B3 beryllium selenide | DFT (PBE) | lattice constant a 5.173 Å | density 4.221 g/cm^3 | average nearest-neighbour interatomic distance 2.240 Å; vs experiment: a = 5.139 Å (sphalerite, 298 K), density = 4.315 g/cm³ (sphalerite)
TaVN2 (space group P-6), at 3 GPa | DFT (PBE) | lattice constant a 5.067 Å | c 5.624 Å | density 10.36 g/cm^3 | average nearest-neighbour interatomic distance 2.012 Å | d_min(V–first shell) 1.925 Å | maximum distance from V to its first-shell neighbors 2.082 Å
GeSiCSn (space group Pmn21, no. 31), +1.5% uniaxial strain along [100] | DFT (PBEsol) | lattice constant a 3.146 Å | cell parameter along the b axis 8.596 Å | c 5.002 Å | density 5.681 g/cm^3 | average nearest-neighbour interatomic distance 2.140 Å | d_min(Si–first shell) 1.862 Å
In3AlGa2N6 (indium aluminum gallium nitride) (space group P31m, no. 157), -1.5% uniaxial strain along [0001] | DFT (PBEsol) | lattice constant a 5.805 Å | c 5.399 Å | density 6.270 g/cm^3 | average nearest-neighbour interatomic distance 1.962 Å | d_min(Ga–first shell) 1.914 Å | maximum distance from Ga to its first-shell neighbors 2.033 Å
Mg5ZnO6 (space group C2/m) | DFT (PBE) | lattice constant a 15.66 Å | cell parameter along the b axis 3.016 Å | c 5.219 Å | density 4.043 g/cm^3 | average nearest-neighbour interatomic distance 2.121 Å | angle β between the conventional lattice vectors a and c 109.5 deg
Ba2TiMoO6 (barium titanium molybdenum oxide) (space group P4/mmm, no. 123) | DFT (PBEsol) | lattice constant a 3.978 Å | c 8.033 Å | density 6.721 g/cm^3 | average nearest-neighbour interatomic distance 2.149 Å
InAlPAs (space group P3m1, no. 156) | DFT (PBEsol) | lattice constant a 4.077 Å | c 6.691 Å | density 4.271 g/cm^3 | average nearest-neighbour interatomic distance 2.436 Å
Ca2BiTaO6 (space group I4/m) | DFT-LDA | lattice constant a 5.696 Å | c 8.341 Å | density 6.947 g/cm^3 | average nearest-neighbour interatomic distance 2.088 Å | d_min(O–first shell) 1.948 Å | maximum distance from O to its first-shell neighbors 1.975 Å
Mo2CrN3 (molybdenum chromium nitride) (space group Cmc21, no. 36) | DFT (PBEsol) | lattice constant a 2.784 Å | cell parameter along the b axis 14.52 Å | c 5.462 Å | density 8.601 g/cm^3 | average nearest-neighbour interatomic distance 2.074 Å
TiWN2 (space group P-6m2) | DFT (PBEsol) | lattice constant a 2.843 Å | c 5.572 Å | density 11.05 g/cm^3 | average nearest-neighbour interatomic distance 2.140 Å
Hg3Cd3Sb4 (mercury cadmium antimonide) (space group P-42m, no. 111), at 6 GPa | DFT (PBEsol) (remark: doubtful) | lattice constant a 6.573 Å | c 6.370 Å
HfTiSiGe (space group Pm, no. 6) | DFT (PBEsol) | lattice constant a 4.578 Å | cell parameter along the b axis 3.767 Å | c 7.570 Å | density 8.356 g/cm^3 | average nearest-neighbour interatomic distance 2.617 Å | angle β between the conventional lattice vectors a and c 95.26 deg
LaHf3Bi5 (space group P-62m), at 4.5 GPa | DFT (PBE) | lattice constant a 9.473 Å | c 4.245 Å | density 8.654 g/cm^3 | average nearest-neighbour interatomic distance 2.817 Å | d_min(Hf–first shell) 2.765 Å | maximum distance from Hf to its first-shell neighbors 2.806 Å
Y2ScGaAlN5 (space group Cm, no. 8), +0.75% uniaxial strain along [100] | DFT (PBEsol) | lattice constant a 10.48 Å | cell parameter along the b axis 3.191 Å | c 7.932 Å | density 5.498 g/cm^3 | average nearest-neighbour interatomic distance 2.106 Å | d_min(Ga–first shell) 1.967 Å
ErPrCo12P7 (space group P-6) | DFT (PBE) | lattice constant a 9.046 Å | c 3.604 Å
W3MoGeSi7 (space group Cm, no. 8), -1.2% biaxial strain in the (001) plane | DFT (r2SCAN) | lattice constant a 8.383 Å | cell parameter along the b axis 3.188 Å | c 12.52 Å | density 9.486 g/cm^3 | average nearest-neighbour interatomic distance 2.574 Å | d_min(Ge–first shell) 2.578 Å
Bi2ScAlO6 (bismuth scandium aluminum oxide) (space group P4/mmm, no. 123) | DFT (PBE) | lattice constant a 3.960 Å | c 7.776 Å | density 7.980 g/cm^3 | average nearest-neighbour interatomic distance 2.080 Å
RbAsF6 (rubidium hexafluoroarsenate(V)) (space group R-3, no. 148), at 12 GPa | DFT (PBE) | lattice constant a 5.051 Å | c 13.69 Å | density 4.517 g/cm^3 | average nearest-neighbour interatomic distance 1.887 Å | d_min(F–first shell) 1.753 Å | maximum distance from F to its first-shell neighbors 1.753 Å
Al2NP (space group P3m1, no. 156), -4.5% biaxial strain in the (0001) plane | DFT (PBE) | lattice constant a 3.330 Å | c 5.931 Å | density 2.884 g/cm^3 | average nearest-neighbour interatomic distance 2.010 Å | d_min(Al–first shell) 1.908 Å | maximum distance from Al to its first-shell neighbors 1.995 Å
Sc3AlN4 (space group R-3m) | DFT (PBEsol) | lattice constant a 3.100 Å | c 60.41 Å | density 4.317 g/cm^3 | average nearest-neighbour interatomic distance 2.176 Å | d_min(Al–first shell) 2.113 Å | maximum distance from Al to its first-shell neighbors 2.115 Å
EuSrVO4 (europium strontium vanadium oxide) (space group I4mm, no. 107) | DFT (PBEsol) | lattice constant a 3.781 Å | c 12.39 Å | density 6.648 g/cm^3 | average nearest-neighbour interatomic distance 2.068 Å | d_min(V–first shell) 1.891 Å | maximum distance from V to its first-shell neighbors 2.036 Å
orthorhombic tridymite (silicon(IV) oxide) (space group C2221, no. 20), -2% biaxial strain in the (001) plane | DFT (PBE) | lattice constant a 4.942 Å | cell parameter along the b axis 8.719 Å | c 8.402 Å | density 2.205 g/cm^3 | average nearest-neighbour interatomic distance 1.620 Å | d_min(Si–first shell) 1.615 Å; vs experiment: SiO2 (C2221): a = 5.034, b = 8.755, c = 8.212 Å (diffraction, on the paper's own axes); unstrained SiO2 (α-tridymite, C2221): density = 2.26 g/cm³ (natural mineral)
HfSnO4 (hafnium tin oxide) (space group Cmmm, no. 65), +2.4% biaxial strain in the (001) plane | DFT (PBEsol) | lattice constant a 6.936 Å | cell parameter along the b axis 6.989 Å | c 3.149 Å | density 7.857 g/cm^3 | average nearest-neighbour interatomic distance 2.078 Å | d_min(Sn–first shell) 2.085 Å
In3NAsSb (space group P3m1), -0.8% biaxial strain in the (0001) plane | DFT (PBEsol) | lattice constant a 4.073 Å | c 20.97 Å | density 6.119 g/cm^3 | average nearest-neighbour interatomic distance 2.443 Å | d_min(Sb–first shell) 2.722 Å | maximum distance from Sb to its first-shell neighbors 2.897 Å